Crystal; Space group; Case; experiment; Theory; Result
SnSi4C5; R3m; at a pressure of 9 GPa; -; GFN1-xTB (tight binding); theoretical minimum vertical band gap 2.706 eV
RuBr3; P63/mcm; +2.4% equibiaxial strain in (0001), other strain components zero; -; DFT-LDA; "average DOS within approximately ±0.2 eV of the Fermi level 0.684 states/eV per atom; strain energy per atom 5.271 meV/atom; half-trace of the in-plane stress tensor (compression negative) 1.323 GPa"
L12 Pt3Mn; -; -; volume 14.80 Å³/atom (diffraction); PET-OMat-S (machine-learned potential); volume 15.1 Å³/atom
HgZn2O3; R3; +1.2% biaxial strain in the (0001) plane; -; DFT (PBEsol); perpendicular strain ε⊥ along the (0001) normal -1.150 %
Sr2AgInO4; P4/mmm; -; -; DFT (PBE); theoretical energy gap 1.15 eV
Co2Ni3Si10; I4/mmm; -; -; PET-OMat-S (machine-learned potential); c44 62.99 GPa
In3GaSe3S; P3m1; biaxial ε∥ = +2%, (0001) plane; -; PET-MAD-S 1.6+D3(BJ) (machine-learned potential); volume 28.1 Å³/atom
AgCuIn; I4mm; -; -; DFT (PBEsol); formation enthalpy 0.03 eV atom⁻¹